LaNi2O3(NO2) in P-1 / r2SCAN+U / cell volume per atom 12 Å³/atom
NiCoTe3 in No. 148 / r2SCAN+rVV10 / cell volume per atom 21 Å³/atom
Hf2SnO6 in No. 136 / r2SCAN+rVV10 / cell volume per atom 12 Å³/atom
LiAl2PN4 in No. 121 / DFT-r2SCAN / cell volume per atom 10 Å³/atom
Ge2MoN4 in No. 173 / DFT-r2SCAN / cell volume per atom 17 Å³/atom
Mn2Sn2O5 in No. 2 / r2SCAN+U+rVV10 / cell volume per atom 14 Å³/atom
BiOsO4 in No. 15 / DFT-r2SCAN / cell volume per atom 13 Å³/atom
CuFeTaO4F2 in No. 33 / r2SCAN+U / cell volume per atom 11 Å³/atom
YOsO4 in No. 4 / DFT-HSE06 / cell volume per atom 12 Å³/atom
Ag2PdAl in No. 4 / DFT-r2SCAN / cell volume per atom 16 Å³/atom
In in No. 64 / DFT-r2SCAN / cell volume per atom 29 Å³/atom; vs measured: In (I4/mmm): volume = 26.14 Å³/atom (diffraction)
MnGe2O4(AsO4) in P1 / DFT-HSE06 / cell volume per atom 16 Å³/atom